DFT results

r2SCAN gives YSc₂Ga₄ [I4/mmm] a volume of 20 Å³ per atom.
r2SCAN+U gives Ti₂VO₅ [C2/c] a volume of 11 Å³ per atom.
r2SCAN predicts that NbTe [P63/m] has a volume of 31 Å³ per atom.
HSE06 gives Ra₃SnO [P6₃/mmc] a volume of 36 Å³ per atom.
HSE06 predicts that MnInGa2O6 [P-1] has a volume of 12 Å³ per atom.
r2SCAN predicts that YGe [Cmcm] has a volume of 23 Å³ per atom.
r2SCAN+U+rVV10 predicts that HgTiO3 [R-3] has a volume of 12 Å³ per atom.
r2SCAN gives Ti₆Al₂N [I4/mmm] a volume of 15 Å³ per atom.
HSEsol predicts that NaMg₁₅Zn₁₆HTe₃₁ [Cm] has a volume of 30 Å³ per atom.
r2SCAN gives ZrRh₃Ge₂ [P6₃/mmc] a volume of 15 Å³ per atom.
r2SCAN gives pyrochlore Sc2Si2O7 [Fd-3m] a volume of 9 Å³ per atom. In the lab, Sc2Si2O7 (C2/m) shows a volume of 11.47 Å³/atom (diffraction).
r2SCAN gives WAlCN [P6₃mc] a volume of 9 Å³ per atom.